Calculations on Mn₂Ir₄ZnGa (space group R3̄m) with r²SCAN yield a volume of 13.7 Å³/atom.

With r2SCAN+rVV10, we obtain for Cs₃Mo₂Cl₉ (space group R3m) a volume of 28.4 Å³/atom. In experiments on Cs3Mo2Cl9 (P63/mmc), the volume is 29.37 Å³/atom (diffraction).

Calculations on Y₅FeSb₃ (space group P6₃/mcm) with r²SCAN yield a formation energy per atom of -0.82 eV/atom.

With r²SCAN, we obtain for LiCoRhO₄ (space group Imma) a net spin moment of 0.14 μB per atom.

With r²SCAN, we obtain for CsOsWO₆ (space group Imma) a computed band gap Eg of 0.70 eV.

Calculations on K2PdBi2 (space group Cmmm) with r²SCAN yield a formation energy per atom of -0.41 eV/atom.

Calculations on TiBr (titanium monobromide) (space group P3̄m1) with rev-vdW-DF2 yield a volume of 21.2 Å³/atom.

With r2SCAN+rVV10, we obtain for CsCuCrF₆ (space group Imma) a computed band gap Eg of 0.86 eV.

Calculations on NaAg(NO₂)₂ (silver sodium nitrite) (space group C2/m) with r²SCAN yield a formation energy per atom of -0.54 eV/atom.

With r2SCAN+rVV10, we obtain for CsAlBr₄ (cesium tetrabromoaluminate) (space group I4₁/a) a computed smallest direct gap of 4.93 eV.

With r²SCAN, we obtain for Cu₄B₄S₇ (space group C2) a net spin moment of 0.00 μB per atom.

With r2SCAN+U, we obtain for Fe₂O₃ (ferric oxide) (space group P1̄) a computed smallest direct gap of 1.71 eV. When Fe2O3 (corundum, R-3c) is measured, the smallest direct gap is 2.58 eV (photoelectrochemical spectral response).

With PBE, we obtain for Co3Ni3Pt2 (space group R-3m) a volume of 12.3 Å³/atom.

Calculations on TlMnRhSe₃ (space group R3m) with r²SCAN yield a density of 7.06 g/cm³, an energy above the convex hull of competing phases of 27 meV/atom and a cohesive energy per atom of 3.68 eV/atom.

With r²SCAN, we obtain for Rb₂TiH₆ (space group P6̄m2) a net spin moment of 0.00 μB per atom.

With HSE06, we obtain for CuSbOS (space group Pmn2₁) a volume of 15.8 Å³/atom.

Calculations on V₂BO₄ (space group Imm2) with PBE yield a net spin moment of 0.00 μB per atom.

With r²SCAN, we obtain for Mo₂IrB₂ (space group Pnnm) (nonmagnetic calculation) a formation energy per atom of -0.43 eV/atom.

Calculations on RbCoO₂ (space group P4/nmm) with r2SCAN+rVV10 yield a volume of 15.0 Å³/atom.

With r²SCAN, we obtain for VCoH (space group Pmma) a net spin moment of 0.00 μB per atom.

Calculations on YCoGa (space group Pnma) (nonmagnetic calculation) with r²SCAN yield a density of 6.93 g/cm³, a cohesive energy per atom of 4.27 eV/atom and a density of states at the Fermi energy of 0.813 per eV per atom.

With r2SCAN+U, we obtain for MnB₂O₄ (space group Ama2) a computed band gap Eg of 4.46 eV.

With r2SCAN+U, we obtain for LiScVO₄ (space group Imma) a formation energy per atom of -2.95 eV/atom.

Calculations on UIr2Si2 (space group P4/nmm) with PBE yield a formation energy per atom of -0.80 eV/atom.